DFT results

Compound & Space group & Case & expt. & Method & Remark & Result \\
\hline
wurtz-stannite Li₂CdSnS₄ & - & +3.6% biaxial strain in the (001) plane & unstrained Li2CdSnS4 (orthorhombic, Pmn21): band gap 3.26 eV & PBE0@PBE & - & calculated energy band gap 3.39 eV \\
trigonal PdPtTe₂ (palladium platinum telluride) & #164 & - & - & PBEsol & - & elastic tensor component C13 95.25 GPa; elastic tensor component C33 183.6 GPa; elastic tensor component C44 18.81 GPa; ν_VRH 0.415; polycrystalline longitudinal elastic wave velocity v_l 3.776 km s⁻¹; transverse elastic wave velocity in the polycrystal 1.438 km s⁻¹ \\
rhombohedral PtTiN₂ (platinum titanium nitride) & #166 & - & - & SevenNet-l3i5 (machine-learned potential) & doubtful: it relaxed to a cell whose proportions differ from the given one's by over 8% & E_f -0.19 eV/atom \\
tetragonal zirconium dioxide & #137 & -1.5% biaxial strain in the (100) plane & - & mBJ & doubtful & hole conductivity effective mass (directional harmonic mean) 1.508 m₀ \\
rhombohedral ordered Sn₀.₂Si₀.₈C & #160 & +1.5% biaxial strain in the (0001) plane & - & GFN1-xTB (tight binding) & - & calculated energy band gap 1.94 eV \\
HT-clinoenstatite magnesium metasilicate & - & -1.5% biaxial strain in the (001) plane & unstrained MgSiO3 (Pbca): volume 10.40 Å³/atom (diffraction) & r2SCAN & - & cell volume per atom 10.5 Å³ per atom \\
HfO2 & P42/nmc & - & HfO2 (phase not stated): smallest direct gap 5.9 eV & GW (G0W0@PBE) & - & calculated smallest direct gap 6.361 eV \\
cubic Rb₂InCuCl₆ (rubidium indium copper chloride) & #225 & -2.4% biaxial strain in the (001) plane & - & PBEsol & - & electronic DOS in a window of about ±0.2 eV centered on the Fermi energy 0.086 states/eV per atom; strain-induced change in total energy 4.869 meV/atom; half-trace of the in-plane stress tensor (compression negative) -1.490 GPa \\
tetragonal intermetallic Fe₂CoNi & #123 & +1% uniaxial strain along [001] & - & PBE & - & electronic DOS in a window of about ±0.2 eV centered on the Fermi energy 1.148 states/eV per atom; average Fermi velocity 2.365 10⁵ m/s; DOS spin polarization near E_F -75.21 %; largest local magnetic moment (spin contribution) 2.661 μB \\
trigonal PtSeTe & #156 & +1% uniaxial strain along [1-100] & - & r2SCAN+D3(BJ) & - & a 3.930 Å; c lattice constant 5.075 Å; ρ_calc 9.895 g/cm³; average nearest-neighbor distance 2.604 Å; shortest Se nearest-neighbour distance 2.583 Å; largest Se–ligand distance in the first coordination shell 2.594 Å \\
rhombohedral intermetallic Co₂Ni₃Cu₂ & #160 & -1% biaxial strain in the (0001) plane & - & PBE & - & net magnetization 0.72 μB per atom \\
triclinic Li₂NiW₂O₈ (lithium nickel tungsten oxide) & #2 & -0.5% biaxial strain in the (010) plane & - & MACE-MPA-0 (machine-learned potential) & - & strain-induced change in total energy 0.350 meV/atom; half-trace of the in-plane stress tensor (compression negative) -1.006 GPa \\
tetragonal ordered Hf₀.₂₅Ti₀.₇₅N & #123 & - & - & rSCAN & - & electronic DOS in a window of about ±0.2 eV centered on the Fermi energy 0.393 states/eV per atom \\
rhombohedral SrAl₂HfO₆ (strontium aluminum hafnium oxide) & #155 & at 1.5 GPa & - & PBEsol & - & a 5.241 Å; c lattice constant 12.68 Å; ρ_calc 6.870 g/cm³; average nearest-neighbor distance 1.948 Å; shortest O nearest-neighbour distance 1.848 Å; largest O–ligand distance in the first coordination shell 2.049 Å \\
orthorhombic HgIn₂Te₄ (mercury indium telluride) & #40 & - & - & LDA & - & E_f -0.27 eV/atom \\
trigonal ordered Sc₀.₂₅Ga₀.₂₅Al₀.₅N & #156 & +0.75% biaxial strain in the (0001) plane & - & PET-MAD-S 1.6 (machine-learned potential) & - & cell volume per atom 11.7 Å³ per atom \\
tetragonal SrZn₂Ge₂ (strontium zinc germanide) & #139 & at 1 GPa & - & BLYP & - & cell volume per atom 22.3 Å³ per atom \\
ZrPtS₂Se₂ & - & sheet, +3.2% biaxial strain in its plane & - & r2SCAN & doubtful & electron affinity 5.37 eV \\
monoclinic InAlO₃ (indium aluminum oxide) & #8 & - & - & PBEsol & - & electron effective mass m* 0.26 m₀ \\
ordered Hf₀.₈Ti₀.₂Se₂ & - & sheet, -1% biaxial strain in its plane & - & PBEsol & - & strain-induced change in total energy 2.134 meV/atom; mean in-plane stress (σ_xx + σ_yy)/2 (negative in compression) -0.807 N/m \\
trigonal PtNiTe₂ (platinum nickel telluride) & #164 & +0.75% uniaxial strain along [1-100] & - & PBE & - & strain averaged over the two transverse directions -0.309 % \\
cubic ordered SnHf₀.₅Ti₀.₅O₃ & #225 & - & - & AM05 & - & calculated energy band gap 1.76 eV \\
Ba4Ti3O10 & Cmce & -2.4% uniaxial strain along [010] & - & rigid-ion Morse (force field) & doubtful & strain-induced change in total energy 5.506 meV/atom; uniaxial stress (+ tensile, − compressive) -5.440 GPa \\
CoVTe4 & Cmmm & - & - & SevenNet-0 (machine-learned potential) & - & minimum optical phonon frequency ω_min at the Γ point (imaginary modes negative) -34.23 cm-1 \\
antimony(III) telluride & - & sheet & - & HSE06@PBE & - & IP 5.03 eV \\
L11 CuNi & - & - & - & rVV10 & doubtful: it includes the strain energy of another functional's geometry & E_f 0.04 eV/atom \\
TaSi3C4 & P3m1 & - & - & PBE & - & electronic DOS in a window of about ±0.4 eV centered on the Fermi energy 0.151 states/eV per atom \\
monoclinic ordered Cd₀.₅Zn₀.₅WO₄ & #3 & - & - & PBE & - & a 4.910 Å; lattice constant b 5.973 Å; c lattice constant 5.050 Å; ρ_calc 7.553 g/cm³; average nearest-neighbor distance 1.906 Å; conventional unit-cell parameter β 91.15 degrees \\
ZrPtSe₂Te₂ & - & sheet & - & PBEsol & doubtful & work function Φ 4.49 eV \\
wurtzite cadmium telluride & - & - & CdTe (F-43m): volume 34.01 Å³/atom (diffraction) & PBEsol & - & cell volume per atom 33.9 Å³ per atom \\
TiTa & Pmmn & - & - & PBEsol & doubtful & average Fermi velocity 2.967 10⁵ m/s \\
Y2CrNiO6 & P21/c & - & - & PBE+U & - & cell volume per atom 11.2 Å³ per atom \\